Simulation summary

Task: estimate the PBEsol result for rock-salt ScAs.
Answer: VRH Poisson's ratio 0.247, isotropic aggregate V_P 5.798 km s⁻¹, polycrystalline transverse sound velocity 3.362 km s⁻¹ and elastic Debye temperature θ_D 410.1 K

Task: estimate the r2SCAN+D3(BJ) result for rock-salt AgCl.
Answer: VRH Poisson's ratio 0.428, isotropic aggregate V_P 3.420 km s⁻¹, polycrystalline transverse sound velocity 1.211 km s⁻¹ and elastic Debye temperature θ_D 149.0 K
As measured, AgCl (Fm-3m) has a Poisson's ratio of 0.41 (cerargyrite), a longitudinal speed of sound of 3.132 km/s (rock salt, 293 K, Hill average of single-crystal constants, ultrasonic pulse), a transverse speed of sound of 1.194 km/s (rock salt, 293 K, Hill average of single-crystal constants, ultrasonic pulse) and a Debye temperature of 183 K (298 K, calorimetric, fitted to room-temperature data).

Q: What does PBEsol give for cubic perovskite SnCsBr3?
A: The VRH Poisson's ratio is 0.317, the isotropic aggregate V_P is 2.884 km s⁻¹, the polycrystalline transverse sound velocity is 1.492 km s⁻¹ and the elastic Debye temperature θ_D is 147.1 K.

Task: estimate the LDA result for L12 InAg3.
Answer: VRH Poisson's ratio 0.386, isotropic aggregate V_P 3.878 km s⁻¹, polycrystalline transverse sound velocity 1.671 km s⁻¹ and elastic Debye temperature θ_D 218.1 K

Task: estimate the PBEsol result for Sc3PbC [Pm-3m].
Answer: VRH Poisson's ratio 0.188, isotropic aggregate V_P 5.798 km s⁻¹, polycrystalline transverse sound velocity 3.595 km s⁻¹ and elastic Debye temperature θ_D 447.5 K

Task: estimate the PBEsol result for diamond-cubic Ge.
Answer: VRH Poisson's ratio 0.219, H_V (empirical estimate) 7.158 GPa, isotropic aggregate V_P 5.010 km s⁻¹, polycrystalline transverse sound velocity 3.006 km s⁻¹ and elastic Debye temperature θ_D 348.2 K
In the lab, Ge (Fd-3m) shows a Poisson's ratio of 0.278 (diamond cubic, 125 to 375 K), a Vickers hardness of 780 kgf/mm² (diamond), a longitudinal speed of sound of 5.18 km/s (293 K), a transverse speed of sound of 3.207 km/s (cubic, 0 K) and a Debye temperature of 374 K (diamond, 300 K).

Q: What does PBE give for bcc V?
A: The VRH Poisson's ratio is 0.392, the isotropic aggregate V_P is 6.324 km s⁻¹, the polycrystalline transverse sound velocity is 2.663 km s⁻¹ and the elastic Debye temperature θ_D is 375.6 K.
In experiments on V (Im-3m), the Poisson's ratio is 0.365 (isotropic), the longitudinal speed of sound is 6.02 km/s (isotropic average of ultrasonic elastic constants of Katahara et al.), the transverse speed of sound is 2.69 km/s and the Debye temperature is 383 K (A2).

Q: What does PW91 give for tausonite (TiSrO3)?
A: The VRH Poisson's ratio is 0.237, the isotropic aggregate V_P is 7.972 km s⁻¹, the polycrystalline transverse sound velocity is 4.681 km s⁻¹ and the elastic Debye temperature θ_D is 671.4 K.
Measurements on it find a Poisson's ratio of 0.226 (perovskite, 298 K, Hill average of single-crystal elastic constants, ultrasonic pulse), a longitudinal speed of sound of 8.029 km/s (perovskite, 298 K, Hill average of single-crystal elastic constants, ultrasonic pulse), a transverse speed of sound of 4.778 km/s (perovskite, 298 K, Hill average of single-crystal elastic constants, ultrasonic pulse) and a Debye temperature of 689.6 K (perovskite, 298 K, from elastic constants, from room-temperature elastic constants).